* monoclinic CaGeCl4 (C2/m): rev-vdW-DF2 (remark: without LO-TO splitting) highest Γ-point phonon frequency 260 cm⁻¹
* trigonal Zn7HgS7Se (P3m1): DFT (PBEsol) theoretical band gap Eg 0.24 eV
* cubic In4Au9 (P-43m), -1.5% (001) biaxial strain: BEEF-vdW mean atomic volume 20.0 A^3/atom; vs expt.: unstrained In4Au9 (P-43m): volume 18.34 Å³/atom (diffraction)
* D03 Fe3Si: DFT (r2SCAN) net spin moment 1.64 μB/atom; vs expt.: saturation moment per atom 1.27 μB (D0_3, 6.5 K, bulk, prepared at 800 C)
* Hf3Mo2C2N3 (R3m), at 5 GPa: hybrid DFT (HSE06) mean atomic volume 11.2 A^3/atom
* trigonal ZnCdSe2 (P3m1), -1.2% (0001) biaxial strain: PET-OMat-S+D3(BJ) (machine-learned potential) lowest q = 0 optical phonon frequency ν_opt (minus sign if imaginary) 37.08 cm⁻¹
* tetragonal TiSiO4 (I41/a), ε = +4.5% along [110], all other strain components zero: GW (G0W0 from r2SCAN) theoretical direct gap Eg,dir 3.862 eV
* monoclinic NbLaCa2O6 (C2/m): DFT (r2SCAN) orientationally averaged effective hole mass (harmonic average) 2.320 m_0
* hexagonal Ir3Mo (P63/mmc), -1% (0001) biaxial strain: DFT (r2SCAN) (remark: doubtful: the average over energy may be far from the value at the Fermi level itself, and can even change the other way) density of electronic states g(E) within roughly 0.2 eV on either side of the Fermi level 0.565 states/eV per atom
* monoclinic SnPb3S4 (C2/c), uniaxially strained by -0.5% along [001]: DFT (r2SCAN) strain-induced change in total energy 0.148 meV per atom, σ (uniaxial, tension positive) -0.334 GPa
* tetragonal In4YLa3 (P4/mmm), uniaxially strained by +1.5% along [100]: OFR2 density of electronic states g(E) within roughly 0.2 eV on either side of the Fermi level 0.546 states/eV per atom
* rhombohedral SnAg3F7 (R3m): PET-MAD-S 1.6 (machine-learned potential) mean atomic volume 14.0 A^3/atom
* tetragonal In2Cu2Ni2TiHf (I-4): BEEF-vdW (remark: doubtful: it includes the strain energy of another functional's geometry) E_rel (reference: P-4m2 ordering, 100% unlike pairs) 103.4 meV per atom
* monoclinic InZnLi (C2/m): DFT (PBEsol) ρ_calc 5.699 g cm⁻³, ⟨dNN⟩ 2.687 Å, lattice parameter along the a axis 9.971 Å, b 4.557 Å, lattice parameter c 5.942 Å, β (conventional cell) 126.1 degrees
* TiNbGe2Si2 (C2), -2.4% uniaxial strain along [010], other dimensions held: DFT (r2SCAN) theoretical band gap Eg 0.00 eV
* cubic Cu2NbMg (Fm-3m): hybrid DFT (HSE06) theoretical band gap Eg 0.00 eV